With HSE, we obtain for orthorhombic ZnGeN2 (Pna21) a computed VBM–CBM gap of 3.3 eV. Measurements on ZnGeN2 (Pna21) find a band gap of 3.3 eV (orthorhombic, direct).
With GGA-PBEsol, we obtain for monoclinic MgZnHg2S4 (#8) (remark: without LO-TO splitting) a highest-frequency Γ mode without LO–TO splitting of 338 cm⁻¹.
With SevenNet-l3i5+D3(BJ) (machine-learned potential), we obtain for monoclinic Cu2ZnGeS3Te (#8) (+1.5% [001]/[010] shear strain) (remark: without LO-TO splitting) a highest-frequency Γ mode without LO–TO splitting of 338 cm⁻¹.
With WC, we obtain for tetragonal SrZn2P4 (#139) a density of states within about 0.2 eV of the Fermi energy of 0.287 states/eV per atom.
Calculations on CsZnTlCl4 (I4mm) with LDA (remark: without LO-TO splitting) yield a highest-frequency Γ mode without LO–TO splitting of 253 cm⁻¹.
With GGA-PBEsol, we obtain for tetragonal MgAl4 (#87) a density of states within about 0.2 eV of the Fermi energy of 0.428 states/eV per atom, a Drude plasma energy ħω_p averaged over directions of 10.07 eV, an ab-plane unscreened plasma frequency of 9.877 eV, a free-carrier plasma energy in the c direction of 10.45 eV, a directionally averaged resistivity–mean free path product of 6.485 10⁻¹⁶ Ω m² and a resistivity–mean free path product in the basal plane of 6.692 10⁻¹⁶ Ω m².
With PET-OMat-S (machine-learned potential), we obtain for Sc4BiSb3Te4 (I4mm) an elastic constant C44 of 16.48 GPa, a Poisson's ratio from the Hill-averaged bulk and shear moduli of 0.270, a longitudinal sound velocity vl (polycrystalline) of 3.691 km s⁻¹, a polycrystalline transverse sound velocity of 2.071 km s⁻¹ and a Debye temperature from elastic wave velocities of 227.9 K.
With HSE, we obtain for tetragonal Ti5Ir4Al (#123) an E_f of -0.8 eV per atom.
With GGA-PBEsol, we obtain for tetragonal PdNiGe (#129) ((110) in-plane biaxial strain of +1.5%, no out-of-plane cell relaxation) a density of states within about 0.2 eV of the Fermi energy of 0.183 states/eV per atom, an E_strained − E_unstrained of 7.892 meV per atom and a mean biaxial stress (tension positive) of 6.056 GPa.
With r2SCAN+D3(BJ), we obtain for rhombohedral HfSe2 (hafnium(IV) selenide) (#166) (pressure: 0.5 GPa) an a of 3.737 Å, a cell length c of 18.80 Å, a mass per unit volume of 7.369 g cm⁻³, an average nearest-neighbour interatomic distance of 2.659 Å, a d_min(Hf–first shell) of 2.659 Å and a maximum distance from Hf to its first-shell neighbors of 2.659 Å. Experiment gives HfSe2 (P-3m1) at ambient pressure a density of 7.46 g/cm³.
With LDA+U, we obtain for cubic FeTaF6 (#225) a magnetic moment of 0.4 Bohr magnetons per atom.
Calculations on stannite-type Cu2CdGeTe4 ([001] axis strained by +1.6%, remaining dimensions unchanged) with r2SCAN+D3(BJ)-ATM yield an E_strained − E_unstrained of 1.558 meV per atom and a stress along the uniaxial loading direction (positive for tension) of 1.098 GPa.
Calculations on cubic barium zirconium oxide (#221) with GGA-PBEsol yield a cell volume per atom of 15 Å^3/atom. Measurements on it find a volume of 14.73 Å³/atom (diffraction).
Calculations on chalcopyrite cadmium germanium diarsenide (#122) (-3% axial strain in the [110] direction) with r²SCAN yield an E_strained − E_unstrained of 6.050 meV per atom and a stress along the uniaxial loading direction (positive for tension) of -2.589 GPa.
With HSE, we obtain for tetragonal Pd5AgSe (#123) (remark: without LO-TO splitting) a highest-frequency Γ mode without LO–TO splitting of 217 cm⁻¹.
With PET-MAD-S 1.6 (machine-learned potential), we obtain for monoclinic Ca6Se3O2 (#12) a cell volume per atom of 23 Å^3/atom.